Calculated properties

ScNbNi₂ (Pm), +2.4% [100] uniaxial strain by DFT (PBE) → density of states within about 0.2 eV of the Fermi level 0.797 states/eV per atom, mean Fermi velocity 1.983 10⁵ m/s
Al₈PAs₇ (Pm) by GFN1-xTB (tight binding) (remark: without LO-TO splitting) → top optical phonon 409 cm⁻¹
rock-salt GeS (Fm-3m) by DFT (PBEsol) → volume 19 Å³ per atom [measured: GeS (Pnma): volume 20.48 Å³/atom (diffraction)]
WV3SeTe7 (Pm) by r2SCAN+rVV10 → mean distance from the V site to its 8 nearest neighbours 2.744 Å
PVO₄ (Cmmm) by DFT (r2SCAN) → net moment 0.0 μB per atom
Sc₅GaN₆ (P6̄m2) by MACE-MPA-0+D3(BJ) (machine-learned potential) → lowest optical phonon at the zone centre (negative if imaginary) 118.5 cm⁻¹
BeNi₂O₄ (Fd3̄m) by DFT (r2SCAN) → largest spin moment on one atom 1.050 μB
InGaAl₂S₆ (R3) by HSE06@PBE → calculated smallest direct gap 2.281 eV
CdScInO4 (R3m), +3% uniaxial strain along [0001] by DFT (r2SCAN) → hole mass (harmonic mean over directions) 2.202 m_e
WB₄ (Immm) by MACE-MPA-0 (machine-learned potential) → volume 9 Å³ per atom [measured: WB4 (P63/mmc): volume 7.42 Å³/atom (diffraction)]
TiMoSe4 (P-3m1) by PBE+D3(BJ) → volume 20 Å³ per atom
sulvanite-type Cu₃TaS₄ by DFT (PBE) → volume 21 Å³ per atom
CuGeSb₂S₅ (P3m1), +0.5% isotropic strain within the (0001) plane by DFT (LDA) → volume 19 Å³ per atom
vacancy-ordered double perovskite Cs₂HfCl₆ by DFT (PBE) → lattice constant a 10.72 Å, density 3.537 g/cm³, mean distance to the nearest neighbour 2.761 Å [measured: a = 10.395 Å (K2PtCl6 type), density 3.9 g/cm³ (single crystal)]
W (Im3̄m) by DFT (LDA) → density of states at the Fermi level 0.435 states/eV per atom, mean Fermi velocity 8.576 10⁵ m/s, shear modulus (Hill average) 157.4 GPa, Young's modulus (Hill average) 409.9 GPa, elastic constant C11 580.2 GPa, elastic constant C12 227.7 GPa [measured: shear modulus 153 GPa (bcc), Young's modulus 407 GPa (bcc, 293 K), C11 501 GPa (bcc, single crystal, 298 K), C12 198 GPa (bcc)]
6H-SiC by DFT (r2SCAN) → mean electron mass 0.59 electron masses [measured: electron mass 0.61 m_e (6H)]
Ag₂CuSn (Pmn2₁), -1.2% isotropic strain within the (001) plane by DFT (PBEsol) → longest distance from Cu to its first shell of neighbours 2.975 Å, strain normal to the (001) plane 1.595 %
NaAgClBr (R3m) by DFT (PBEsol) → lattice constant a 4.058 Å, lattice constant c 19.13 Å, density 4.495 g/cm³, mean distance to the nearest neighbour 2.791 Å
Be₂LaN₂Cl (P6̄m2) by PET-MAD-S 1.6+D3(BJ) (machine-learned potential) (remark: without LO-TO splitting) → top optical phonon 794 cm⁻¹
SrPbTi₂O₆ (P4/mmm), +1% biaxial strain in (001), no Poisson relaxation by MACE-MPA-0 (machine-learned potential) → energy relative to the unstrained cell 3.059 meV/atom, mean in-plane stress, positive in tension 3.847 GPa
HfZrO4 (P-4m2), +1.5% biaxial strain in the (001) plane by WC → energy relative to the unstrained cell 8.503 meV/atom, mean in-plane stress, positive in tension 8.363 GPa
ZnGa₂GeO₆ (P6̄m2) by MACE-MPA-0 (machine-learned potential) → energy of formation -1.6 eV per atom
In₇AlN₈ (Pm), +1% biaxial strain in (001), no Poisson relaxation by GFN1-xTB (tight binding) → energy relative to the unstrained cell 1.848 meV/atom, mean in-plane stress, positive in tension 1.722 GPa
Rb₂Se₃ (Cmc2₁), -0.75% [010] uniaxial strain by DFT (PBEsol) → hole mass (harmonic mean over directions) 1.329 m_e, energy relative to the unstrained cell 0.136 meV/atom, uniaxial stress, positive in tension -0.163 GPa